crystal	space group	system	theory	volume per atom [Å^3/atom]	experiment
tetragonal FeCoLa2O6	P4/mmm	-	PET-OMat-S (machine-learned potential)	12	-
SnSb2O6	R3	+1.5% uniaxial strain along [11-20]	MACE-MPA-0+D3(BJ) (machine-learned potential)	15	-
rhombohedral MgGeN2	R3m	at 10 GPa	PBE	12	-
tetragonal PbMg2PBr3	P4/mmm	-	PET-OMat-S (machine-learned potential)	27	-
Al2PbSnO6	P4/mmm	-	r²SCAN	14	-
tetragonal Ru2CaSrO6	P4/mmm	-	MACE-MPA-0 (machine-learned potential)	12	-
monoclinic AlBP2	C2/m	-	rev-vdW-DF2	16	-
rhombohedral Al4In4P4Sb3As	R3m	+0.5% biaxial strain in the (0001) plane	r²SCAN	27	-
rhombohedral LuNaS2	R-3m	-	LDA	20	volume = 21.69 Å³/atom (300 K, diffraction)
rhombohedral Ge2Sc2Te5	R3m	at 1.5 GPa	rev-vdW-DF2	28	-
trigonal AlScYN3	P3m1	+0.8% uniaxial strain along [1-100]	PBE	12	-
monoclinic TiWO4	C2/m	-	PBE	12	-